First-principles data

According to HSE, rhombohedral Hf3Nb3Si2 (R32) (1 + 1 superlattice) has a calculated band gap of 0.0 eV.

According to mBJ, trigonal K6OS2 (P-3m1) has a calculated band gap of 4.2 eV.

At the HSE level, ZnCN2 (R-3m) shows a calculated band gap of 3.5 eV. Experiment gives ZnCN2 (I-42d) a band gap of 4.32 eV (indirect gap).

At the r²SCAN level, rhombohedral W4Cr (R-3m) shows a calculated band gap of 0.0 eV.

According to HSE, orthorhombic RbO (Cmce) has a calculated band gap of 3.6 eV.

At the HSE level, Sc4Ru2LiCu (P4/mmm) (1 + 1 superlattice) shows a calculated band gap of 0.0 eV.

According to HSE, tetragonal Sr2Au3Al4As (P-4m2) has a calculated band gap of 0.0 eV.

At the r²SCAN level, SnSi2Ge2C (Pc) (2 + 2 superlattice) shows a calculated band gap of 0.0 eV.

According to r²SCAN, TaWAs2 (Pmc21) (1 + 1 superlattice) has a calculated band gap of 0.0 eV.

At the BEEF-vdW level, ZrPdPtSiGe (C222) (1 + 1 superlattice) shows a calculated band gap of 0.0 eV.

According to HSE, HfZrO4 (Pm) (1 + 1 superlattice) has a calculated band gap of 5.3 eV.

At the HSE12+SOC level, tetragonal NbPd (P4/nmm) shows a calculated band gap of 0.0 eV.

According to rVV10, a sheet of SnZnS2 (two layers, parallel, S over a hollow) has a calculated band gap of 0.0 eV.

According to vdW-DF, hcp Ni (P63/mmc) has a calculated band gap of 0.0 eV. In experiments on Ni (Fm-3m), the band gap is 0 eV (a metal, no gap).

At the r²SCAN level, ZrTaSeTe3 (P3m1) shows a calculated band gap of 0.0 eV.

According to GGA-PBEsol, hexagonal NbMoNi6 (P-6m2) (1 + 1 superlattice) has a calculated band gap of 0.0 eV.